DFT results

HfRuTi2N2 (Pm) was studied in PET-MAD-S 1.6 (machine-learned potential) (remark: without LO-TO splitting), where its highest Γ-point phonon frequency equals 592 cm⁻¹.
Within PET-MAD-S 1.6 (machine-learned potential), La2Zr2O5S2 (I4/mmm) (under 6 GPa) (remark: without LO-TO splitting) is found to have a highest Γ-point phonon frequency of 859 cm⁻¹.
Within BEEF-vdW, TiPtS2Se2 (P-3m1) (under 3 GPa) (remark: without LO-TO splitting) is found to have a highest Γ-point phonon frequency of 329 cm⁻¹.
Within PET-MAD-S 1.6 (machine-learned potential), CuGa2AsSe2 (I-4m2) (remark: without LO-TO splitting) is found to have a highest Γ-point phonon frequency of 263 cm⁻¹.
Within DFT (LDA), H2Sb2ZrO6 (P-3m1) (remark: doubtful: it relaxed to a cell whose proportions differ from the given one's by over 8%; without LO-TO splitting) is found to have a highest Γ-point phonon frequency of 2003 cm⁻¹.
Fr3CsBr4I4 (Amm2) was studied in DFT (PBEsol) (remark: without LO-TO splitting), where its highest Γ-point phonon frequency equals 195 cm⁻¹.
CaMgZn2Al (I-4m2) was studied in DFT (PBEsol) (remark: without LO-TO splitting), where its highest Γ-point phonon frequency equals 276 cm⁻¹.
CaHgO2 (P63/mmc) was studied in DFT (PBEsol) (remark: without LO-TO splitting), where its highest Γ-point phonon frequency equals 726 cm⁻¹.
Within MACE-MPA-0 (machine-learned potential), Zr4AsO2S (P-6m2) (remark: without LO-TO splitting) is found to have a highest Γ-point phonon frequency of 285 cm⁻¹.
YAu (P63/mmc) was studied in DFT (PBEsol) (remark: without LO-TO splitting), where its highest Γ-point phonon frequency equals 147 cm⁻¹.
Al2GeTe (I-42d) (strained +0.75% in shear between [100] and [001]) was studied in DFT (PBEsol) (remark: without LO-TO splitting), where its highest Γ-point phonon frequency equals 381 cm⁻¹.
Within DFT (r2SCAN), ilmenite-type NiTiO3 (remark: not the ground state; without LO-TO splitting) is found to have a highest Γ-point phonon frequency of 696 cm⁻¹. When it is measured, the highest zone-centre phonon is 705 cm⁻¹ (powder, Raman spectroscopy).